Computed values

Ba2CuAuO4 in P4/mmm, #123; LDA; net magnetic moment: 0.00 μB/atom
HfTiWPd in P4mm, #99; PBEsol; phonon-limited resistivity at 300 K: 18.1 μΩ cm
Cs2CaCl4 in I4/mmm; PBEsol; volume: 34.5 Å³/atom
Sn3Si2 in Imm2, #44, uniaxial strain ∥ [010]: -1%; r2SCAN; density of states within about 0.2 eV of the Fermi level: 0.041 states/eV per atom; energy relative to the unstrained cell: 0.898 meV/atom; uniaxial stress, positive in tension: -0.979 GPa
NaLiMgSe2 in P3m1, on the lattice of NaLiMgS2; PBEsol; calculated band gap: 2.50 eV
ScGa2AlN4 in R-3m, #166; HSE06; calculated band gap: 2.69 eV
Ba2Bi2O2Te3 in C2/m, #12; MACE-MPA-0 (machine-learned potential) (remark: without LO-TO splitting); highest zone-center phonon frequency: 511 cm-1
KHI2 in P6_3/mmc, #194; r2SCAN+D3(BJ); static dielectric constant: 8.8
CsRb2InI6 in R3, #146; PBEsol; formation energy: -1.26 eV/atom
Nb3Se in Pm-3n, #223; PET-OMAD-S (machine-learned potential); volume: 16.6 Å³/atom
BaYO2Cl in P4mm, #99; PBEsol; lowest optical phonon at the zone centre (negative if imaginary): 107.9 cm⁻¹; mean electronic relative permittivity: 3.479; mean lattice thermal conductivity at 300 K: 8.039 W/(m K); lattice thermal conductivity across the c axis at 300 K: 10.48 W/(m K); lattice thermal conductivity along the c axis at 300 K: 3.151 W/(m K); mean lattice thermal conductivity at 300 K with a single isotope of each element: 8.076 W/(m K)
cadmium silicon phosphide chalcopyrite, P = 0.5 GPa; r2SCAN; lowest optical phonon at the zone centre (negative if imaginary): 69.28 cm⁻¹; mean lattice thermal conductivity at 300 K: 13.32 W/(m K); lattice thermal conductivity across the c axis at 300 K: 13.71 W/(m K); lattice thermal conductivity along the c axis at 300 K: 12.55 W/(m K); mean lattice thermal conductivity at 300 K with a single isotope of each element: 13.74 W/(m K); vs expt.: CdSiP2 (I-42d) at ambient pressure: thermal conductivity 13.6 W/(m K) (295 K); CdSiP2 (chalcopyrite, I-42d) at ambient pressure: thermal conductivity 13.6 W/(m K) (single crystal)
Ga4Al3PAs6 in R3m, +3% uniaxial strain along [0001]; SevenNet-0 (machine-learned potential) (remark: without LO-TO splitting); highest zone-center phonon frequency: 354 cm-1
silicon carbide (SiC) in P4_2/mnm, #136, under biaxial strain of -0.8% in the (001) plane; EDIP (force field); energy relative to the unstrained cell: 1.641 meV/atom; mean in-plane stress, positive in tension: -2.860 GPa
B19 WIr in Pmma, -0.75% biaxial strain in the (100) plane; MS1; volume: 14.5 Å³/atom; vs expt.: unstrained WIr (Pmma): volume 14.78 Å³/atom (diffraction)
Ru7Cu in Cmm2, #35; GFN1-xTB (tight binding) (remark: without LO-TO splitting); highest zone-center phonon frequency: 207 cm-1
vanadium(III) sulfide (V2S3) in R-3c, #167; r2SCAN; density of states within about 0.2 eV of the Fermi level: 0.613 states/eV per atom
BaSrCdAs2 in Cmc2_1, #36; PET-OMAD-S (machine-learned potential); lowest optical phonon at the zone centre (negative if imaginary): 60.73 cm⁻¹
In2Al3N5 in R3m, #160, P = 20 GPa; evGW@r2SCAN; calculated smallest direct gap: 2.689 eV
SrAlInSnO6 in R3, #146; PBEsol; mean electron effective mass: 0.35 m_e
GeHf2C3 in P3m1, #156; MACE-MPA-0 (machine-learned potential); bulk modulus: 141 GPa
epsilon1-copper germanide, uniaxial strain ∥ [001]: -1%; PBEsol; volume: 12.2 Å³/atom
GeSiC in P3m1, -1% uniaxial strain along [0001]; HSE06; calculated band gap: 0.00 eV
Ti2IrSi2 in Immm, #71; HSEsol; density of states within about 0.2 eV of the Fermi level: 0.566 states/eV per atom
In2CS in I-42d; WC; formation energy: 0.14 eV/atom
LiCa2AgBr6 in R3, #146, lattice parameters set to LiCa2AgCl6 values; PBEsol0+SOC; calculated smallest direct gap: 5.555 eV
Y2Sc2SeS3 in Pm, #6; r2SCAN; formation energy: -2.10 eV/atom
YHBrI in R3m, #160; HSE12; calculated smallest direct gap: 4.530 eV
La4Al2O in I4/mmm, #139; r2SCAN; calculated band gap: 0.00 eV
YPd2Ag4 in I4/mmm, #139; r2SCAN; calculated band gap: 0.00 eV
In2SSe2 in Imm2, #44; PBEsol; bulk modulus: 24 GPa
Mn2OsSi in Pmmm, #47, under biaxial strain of +1.2% in the (100) plane; MACE-MPA-0 (machine-learned potential) (remark: without LO-TO splitting); highest zone-center phonon frequency: 304 cm-1